PET-OMAD-S (machine-learned potential) predicts that Pb₇Bi₄Se₁₃ [C2/m] (+0.5% uniaxial deformation along [100]) has a cell volume per atom of 28.6 Å3/atom. As measured, unstrained Pb7Bi4Se13 (C2/m) has a volume of 28.43 Å³/atom (100 K, diffraction). PBEsol gives copper (Cu) [I4/mmm] a cell volume per atom of 11.5 Å3/atom. Measurements on Cu (Fm-3m) find a volume of 11.81 Å³/atom (diffraction). PET-MAD-S 1.6 (machine-learned potential) gives Ba₃ZrTi₂O₉ [Cmm2] (under biaxial strain of -0.8% in the (100) plane) a strain energy of 1.539 meV/atom and an average of the two in-plane principal stresses (tension taken as positive) of -2.270 GPa. PET-OMat-S+D3(BJ) (machine-learned potential) gives CdHgSTe [P3m1] a cell volume per atom of 30.2 Å3/atom.